NaLi3TiS4 in P-43m by hybrid DFT (HSE06) -> calculated electronic band gap 3.74 eV
alpha-strontium germanate by GW (G0W0 from r²SCAN) -> calculated electronic band gap 6.43 eV [observed: band gap = 5.2 eV (optical transmission)]
Rb2AgInBr6 in P21/c by hybrid DFT (HSE06) -> calculated electronic band gap 1.96 eV
Sc5In3 in P63/mcm by DFT (r2SCAN) -> calculated electronic band gap 0.00 eV